DFT results

## ordered ZnSe0.5Te0.5 (R3m, no. 160), (11-20) facet, 6.2-Å-thick slab
DFT-LDA results
calculated band-gap energy: 1.73 eV
observed: bulk ZnSe0.5Te0.5 (alloy, F-43m): band gap 2.12 eV

## Te2GeO6 (P21/c, no. 14), (010) facet, 13.8-Å-thick slab
HSE06@PBE results
calculated band-gap energy: 4.02 eV

## ordered InTe0.5Se0.25S0.25 (Pm, no. 6)
PBE+D3(BJ) results
calculated band-gap energy: 0.30 eV

## LaY5Ta2O14 (C2/m, no. 12)
HSE06@PBE results
calculated band-gap energy: 5.47 eV

## CdZnSeTe (R3m)
DFT (PBE) results
calculated band-gap energy: 0.78 eV

## HgGeCl6, two-dimensional crystal
HSE06@PBE results
calculated band-gap energy: 3.78 eV

## FeCo8Se6S2 (I4/mmm, no. 139)
DFT (PBE) results
calculated band-gap energy: 0.00 eV

## Al2S3 (R-3c), (0001) surface, 5.4 Å film
DFT-LDA results
calculated band-gap energy: 1.93 eV
observed: bulk Al2S3 (wurtzite): band gap 4.1 eV (298 K)

## cubic ZrC, (001) facet, 9.3-Å-thick slab
DFT-LDA results
calculated band-gap energy: 0.00 eV

## SnO2 (P3221), (0001) surface, 8.3 Å film
hybrid DFT (HSE06) results
calculated band-gap energy: 3.35 eV
observed: bulk SnO2 (rutile, P42/mnm): band gap 3.6 eV (direct, low temperature)

## TaTiAl8 (P2/m), (110) surface, 10.2 Å film
DFT (r2SCAN) results
calculated band-gap energy: 0.00 eV

## ordered Sn0.25Ge0.75S0.25Se0.75 (Pm, no. 6)
HSE03 results
calculated band-gap energy: 1.11 eV

## hexagonal CdS, (11-20) facet, 6.2-Å-thick slab
DFT (PBEsol) results
calculated band-gap energy: 2.04 eV
observed: bulk CdS (P63mc): band gap 2.4 eV (295 K)

## Mo3SSe5 (Cm), sheet, 2 layers
HSE06@PBE results
calculated band-gap energy: 1.61 eV

## PbSe (Cmcm, no. 63), two-dimensional crystal, 2-layer slab
rev-vdW-DF2 results
calculated band-gap energy: 1.07 eV
observed: bulk PbSe (Fm-3m): band gap 0.27 eV (powder, diffuse reflectance)

## InAlO3 (Cm, no. 8)
PBE+D3 results
calculated band-gap energy: 2.09 eV

## Ga2NAs (C2/m, no. 12)
DFT (PBEsol) results
calculated band-gap energy: 0.00 eV

## rock salt LiI
HSE06@PBE results
calculated band-gap energy: 5.18 eV
observed: band gap 6.0 eV

## Li3Zn2SbO6 (C2/m), (010) surface, 13.7 Å film
PBE0@PBE results
calculated band-gap energy: 4.80 eV

## PtS2 (P-3m1, no. 164)
DFT (PBE) results
remark: doubtful: so small a gap may close between the k-points
calculated band-gap energy: 0.02 eV
observed: band gap 0.95 eV (layer-type structure)

## HfSiO4 (Cmmm, no. 65)
HSE06@PBE results
calculated band-gap energy: 3.78 eV
observed: HfSiO4 (amorphous): band gap 6.0 eV

## Pt3Pd2 (C2/m)
DFT (r2SCAN) results
calculated band-gap energy: 0.00 eV

## MgCdZnTe3 (P3m1, no. 156)
PBE0@PBE results
calculated band-gap energy: 2.41 eV

## Sn2Ge2Se3Te (Pm)
GW (G0W0@PBE) results
calculated band-gap energy: 0.66 eV

## ordered Ta0.5Nb0.5WTe4 (Pm, no. 6)
DFT (r2SCAN) results
calculated band-gap energy: 0.00 eV

## Pb2ZrTiO6 (P4/mmm)
DFT (PBE) results
calculated band-gap energy: 2.29 eV

## Hf3Si2 (P4/mbm, no. 127), (100) facet, 7.0-Å-thick slab
DFT (PBEsol) results
calculated band-gap energy: 0.00 eV

## beta-quartz GeO2 (P6222)
hybrid DFT (HSE06) results
calculated band-gap energy: 4.92 eV
observed: GeO2 (rutile, P42/mnm): band gap 4.6 eV

## ordered Sn0.5Ge0.5Se (Pmc21, no. 26), two-dimensional crystal, 1L nanosheet
HSE06@PBE results
calculated band-gap energy: 1.55 eV

## ordered BiSbSe1.5Te1.25S0.25 (Pm, no. 6)
PBEsol+D3 results
calculated band-gap energy: 0.31 eV

## MgTe, (10-10) film, about 12 Å thick, with Se for the outermost Te
HSE06@PBE results
calculated band-gap energy: 3.13 eV

## TiCl4 (P2/c, no. 13)
hybrid DFT (HSE06) results
calculated band-gap energy: 3.67 eV